## TaPt2 in Pnma
r2SCAN results
volume: 16 Å³/atom
experimental value: TaPt2 (Cmcm): volume = 15.90 Å³/atom (diffraction)

## Cu7HfTa7TcN16 in C2/m
r2SCAN results
volume: 13 Å³/atom

## BaAgMnAlS4 in I-4
HSE06 results
volume: 23 Å³/atom

## AuIn3P2Te2 in P-4m2
r2SCAN+rVV10 results
volume: 29 Å³/atom

## TaMo2Ga in P4/nmm
PBEsol results
volume: 16 Å³/atom

## Rb3K(TeO3)2 in P-3
r2SCAN+rVV10 results
volume: 21 Å³/atom

## TlInSe2 in R-3m
r2SCAN results
volume: 27 Å³/atom
experimental value: TlInSe2 (I4/mcm): volume = 27.90 Å³/atom (diffraction)

## AuCd16Ge8Si8P31 in P1
r2SCANh results
volume: 22 Å³/atom

## Ta2MoBSb in Cmcm
r2SCAN+rVV10 results
volume: 17 Å³/atom

## Ti16N15 in P4/mmm
r2SCAN results
volume: 10 Å³/atom

## ThSiS4 in I41/amd
r2SCAN results
volume: 25 Å³/atom

## LuWN3 in C2/c, NM calculation
r2SCAN results
volume: 14 Å³/atom